Crystal & Space group & Case & Method & Remark & Theoretical band gap [eV] & experiment \\
\hline
CsNbO$_3$ (cesium niobium oxide) & No. 160 & in the TlNbO$_3$ lattice & r²SCAN & - & 3.06 & - \\
intermetallic YRh & No. 11 & - & HSE & - & 0.00 & - \\
ScGe$_2$SbTe$_5$ & No. 8 & - & optB88-vdW & doubtful & 0.30 & - \\
Na$_2$FrAsS$_4$ & No. 121 & (100)-plane biaxial strain: +2.25% & r²SCAN & - & 2.47 & - \\
CdZn$_3$SSe$_2$Te & No. 1 & +1.6% uniaxial deformation along [001], cell otherwise fixed & r²SCAN+SOC & - & 1.32 & - \\
CdMgB$_4$C$_4$ & No. 10 & - & HSE & - & 1.40 & - \\
intermetallic TaW$_3$ & No. 71 & (001)-plane biaxial strain: +2% & HISS & - & 0.00 & - \\
MnHgCl2 & C2/m & - & PBEsol+SOC & - & 0.69 & - \\
MgGeO$_3$ & No. 155 & - & LDA & - & 3.27 & MgGeO3 (Pbca): optical gap 5.68 eV (polycrystal, 295 K, diffuse reflectance) \\
dry ice (CO$_2$) & - & - & DD-RSH-CAM & - & 12.67 & - \\
NiCu3In2 & P-3m1 & +1.2% biaxial strain in the (10-10) plane & HSE & - & 0.00 & - \\
CaSnS2 & P4/mmm & -3% biaxial strain in the (001) plane & optB88-vdW & - & 0.00 & - \\
ordered ZrSe$_{0.75}$S$_{1.25}$ & No. 8 & - & DD-RSH-CAM & - & 1.35 & - \\
LiNa$_2$AgI$_4$ (lithium sodium silver iodide) & No. 121 & - & HSE & - & 4.14 & - \\
intermetallic V$_2$Pd$_8$NiRu & No. 12 & +2.4% uniaxial deformation along [010] & HSE & - & 0.00 & - \\
ordered In$_{0.2}$Al$_{0.8}$Sb & No. 119 & (001)-plane biaxial strain: -1.6% & optB86b-vdW & - & 1.01 & - \\